Computed values

At the GGA-PBEsol level, Na3GaO3 (space group C2/m) shows a density of 3.266 g/cm³, a mean distance to the nearest neighbour of 2.024 Å, a lattice constant a of 6.443 Å, a lattice constant b of 10.20 Å, a lattice constant c of 5.838 Å and a β of the conventional cell of 98.37 °.
At the revTPSS level, the Fe-Pt compound FePt (space group #221) (remark: not the ground state) shows a formation energy of 0.0 eV/atom. Experimentally, FePt (P4/mmm) has a formation enthalpy of -46 kJ/mol (high-temperature direct synthesis calorimetry).
At the revPBE level, the tin hafnium ruthenium oxide Sn2HfRuO6 (space group #123) shows a density of states within about 0.2 eV of the Fermi level of 0.356 states/eV per atom, a spin polarisation near the Fermi level of -1.47 % and a largest spin moment on one atom of 0.852 μB.
According to GGA-PBE, the magnesium mercury selenide MgHg3Se4 (space group #6) (remark: doubtful: it includes the strain energy of another functional's geometry) has a formation energy of -0.4 eV/atom.
At the GFN1-xTB (tight binding) level, the gallium aluminum arsenide Ga2AlAs3 (space group #44) (-0.8% biaxial strain in the (001) plane) shows a volume of 23 Å³/atom.
At the MEAM (force field) level, C3Si2 (space group #160) (+0.5% biaxial strain in the (0001) plane) shows a volume of 9 Å³/atom.
According to GGA-PBEsol, the calcium iron cobalt oxide Ca2FeCoO6 (space group #225) has a calculated band gap of 0.0 eV.
At the GFN1-xTB (tight binding) level, In6AlP5As2 (space group #160) (+3% biaxial strain in the (0001) plane) shows an energy relative to the unstrained cell of 15.07 meV/atom and a mean in-plane stress, positive in tension of 3.031 GPa.
At the mBJ level, Mg2SiCO6 (space group #155) shows a calculated smallest direct gap of 6.726 eV.
At the GGA-PBEsol level, the hafnium niobium nitride HfNbN2 (space group #187) (on the lattice of HfZrN2) (remark: doubtful) shows a mean Fermi velocity of 4.278 10⁵ m/s.
At the GLLB-SC level, the indium aluminum arsenide InAl3As4 (space group #215) (+0.75% uniaxial strain along [001]) shows a hole mass (harmonic mean over directions) of 0.243 m_e.
At the optB88-vdW level, the titanium molybdenum nitride TiMo3N4 (space group #10) (remark: doubtful: it includes the strain energy of another functional's geometry) shows a formation energy of -0.9 eV/atom.